DFT results

Task: estimate the revPBE result for tetragonal AsAuLi2Te4 (P-42m, no. 111) (-0.8% isotropic strain within the (110) plane).
Answer: N(E) within ~0.2 eV of EF 0.348 states/eV per atom

Task: estimate the LAK result for CNb2S MAX phase (P6_3/mmc, no. 194).
Answer: N(E) within ~0.2 eV of EF 0.384 states/eV per atom

Task: estimate the DFT (PBEsol) result for cubic AuGaScY (P-43m, no. 215) (+1.6% isotropic strain within the (001) plane).
Answer: mean atomic volume 20.7 Å^3/atom

Task: estimate the HSE06 hybrid DFT result for orthorhombic FeNa2O4 (Cmcm, no. 63) (-2.4% isotropic strain within the (001) plane).
Answer: total magnetic moment per atom 0.29 μ_B/atom

Q: What does PET-MAD-S 1.6 (machine-learned potential) give for tetragonal AlN5Sc4 (I4/m, no. 87) (-0.75% [001] uniaxial strain)?
A: The mean atomic volume is 10.7 Å^3/atom.

Q: What does DFT (PBE) give for trigonal N4Nb3Ru (P3m1, no. 156) (+0.75% isotropic strain within the (0001) plane)?
A: The N(E) within ~0.2 eV of EF is 0.442 states/eV per atom.

Q: What does DFT (PBE) give for tetragonal PdSe (P4_2/m, no. 84) (-1.5% isotropic strain within the (001) plane)?
A: The mean atomic volume is 20.2 Å^3/atom.
Experiment gives unstrained PdSe (P42/mbc) a volume of 19.50 Å³/atom (153 K, diffraction).

Task: estimate the DFT (PBE) result for rhombohedral Hf2N5Ti3 (R-3m, no. 166) (uniaxial ε_[0001] = +2.4%, ε⊥ = 0).
Answer: N(E) within ~0.2 eV of EF 0.388 states/eV per atom